Within HSE06+D3(BJ), an atomically thin sheet of monoclinic TaW2S4Se2 [Cm, monoclinic] (1 layer) (remark: doubtful) is found to have an electron work function of 5.53 eV.
The (010) surface plane of orthorhombic CoNiAs [Pnma, orthorhombic] (7.0 Å film) was studied in GGA-PBEsol, where its electron work function equals 4.72 eV.
Within GGA-PBEsol, the (001) surface of Rb2CoF4 [I4/mmm] (13.7 Å film) is found to have an electron work function of 2.39 eV.
Within mBEEF, a (10-11)-cut slab of CoPt4 (about 7 Å thick ({733} on the underlying cubic axes)) is found to have an electron work function of 5.70 eV.
The (100) surface plane of tetragonal SrRh2Zn2 [I4/mmm, tetragonal] (8.5 Å film) was studied in r²SCAN, where its electron work function equals 3.72 eV.
Within GGA-PBEsol, the (110) surface plane of orthorhombic ordered SnS0.5SeTe0.5 [Imm2, orthorhombic] (16.3 Å film) is found to have an electron work function of 4.87 eV.
Within HSE, the (10-10) surface of In3PAs2 [P-3m1] (10.2 Å film) is found to have an electron work function of 4.57 eV.
The (100) surface plane of tetragonal In8Al [I4/mmm, tetragonal] (20.3 Å film) was studied in r2SCAN+D4+SOC, where its electron work function equals 4.01 eV.
Within MS-B86bl, a (010) film of Hf3Pt2PdZnIn2 (about 13 Å thick ({10-10} on the underlying hexagonal axes), with Tl for the outermost In) is found to have an electron work function of 4.08 eV.
The (11-20) surface of Cu3Sn [P63/mmc] (8.2 Å film) was studied in r2SCAN+SOC, where its electron work function equals 4.46 eV.
The (11-20) surface of Hf3NbAl2 [P-3m1] (9.5 Å film) was studied in SCAN+rVV10, where its electron work function equals 4.44 eV.
Within MS1, the (110) surface plane of tetragonal Hf2TaRu [P4/mmm, tetragonal] (4.5 Å film) is found to have an electron work function of 3.91 eV.
Within r²SCAN, the (100) surface of B5P2AsSb2 [C2] (3.8 Å film) (remark: doubtful) is found to have an electron work function of 4.73 eV.
Within vdW-DF2, the (110) surface plane of tetragonal IrCoGe2 [P4/mmm, tetragonal] (6.2 Å film) is found to have an electron work function of 5.02 eV.
Within r2SCAN+SOC, the (110) surface plane of tetragonal NbRu5Al4 [P4/mmm, tetragonal] (8.6 Å film) is found to have an electron work function of 4.69 eV.
Within vdW-DF2, the (001) surface plane of cubic LaIrGe [P2_13, cubic] (9.7 Å film) is found to have an electron work function of 3.30 eV.
The (11-20) surface plane of rhombohedral SrNiCuSi [R3m, rhombohedral] (6.1 Å film) was studied in GGA-PBEsol, where its electron work function equals 3.48 eV.
Within rVV10, a sheet of TaMo2S6 [Cm] (1 layer) is found to have an electron work function of 5.94 eV.
Within rev-vdW-DF2, a sheet of 1T'-WTe2 [P21/m] (4 layers) is found to have an electron work function of 4.70 eV. As measured, WTe2 (Pmn21) has a work function of 4.9 eV ((001) face, laser ARPES).
Within DFT-LDA, the (100) surface plane of tetragonal YRuSn3 [I4mm, tetragonal] (9.3 Å film) (remark: doubtful: the cells may differ in a second way, such as a distortion that only some of them made, so their differences needn't come from the stated change) is found to have an electron work function of 4.42 eV.
Within rMS-RPBEl, the (110) surface plane of cubic MgYPdAu [F-43m, cubic] (4.8 Å film) is found to have an electron work function of 3.00 eV.
A (100)-cut slab of Ni2AuZn (about 8 Å thick (on the ordered crystal's own axes), with Cu for the outermost Au) was studied in HSE (remark: doubtful: the cells may be in different spin or electronic states, so their differences needn't come from the stated change), where its electron work function equals 4.33 eV.
The (100) surface plane of orthorhombic NiIn2 [Fddd, orthorhombic] (7.9 Å film) was studied in r²SCAN, where its electron work function equals 4.07 eV.
Within GGA-PBEsol, the (110) surface plane of monoclinic Pd3Zn2O8 [C2/m, monoclinic] (10.0 Å film) is found to have an electron work function of 6.35 eV.